Calculated properties

compound; space group; case; method; calculated band gap [eV]; measured
HgI; I4/mmm; -; HSE06+D3(BJ); 1.3; band gap = 2.37 eV (at 300 K, by optical absorption, on a single crystal)
GaIn5P5As; P3m1; biaxially strained by +2% in the (11-20) plane, cell otherwise fixed; DFT-PBEsol; 0.0; -
Zr3IrAu2Zn3; P-62m; -; WC; 0.0; -
Ni4YGe; Cmmm; -; HISS; 0.0; -
Nb2Zr; Fmmm; -; DFT-HSE06; 0.0; -
GaP2; Pa-3; cell parameters taken from SiP2; r2SCAN+D3(BJ)-ATM+SOC; 0.0; -
NiFe; C2/m; -; PBEsol+DMFT; 0.0; -
NiRu3Mo2; P-6m2; under +6.75% shear between [11-20] and [1-100]; HISS; 0.0; -
La2ScInO6; R-3; on the lattice of La2AlInO6; DFT-HSE06; 6.2; -
Gd3ScC; Pm-3m; on the lattice of Gd3ScO; DFT-HSE06; 0.0; -
Ga4InP2As3; R3m; at 2 gigapascals; HLE17; 0.9; -
wurtzite CdS; -; -2.25% uniaxial strain parallel to [1-100]; mBJ; 2.6; unstrained CdS (P63mc): band gap = 2.4 eV (295 K)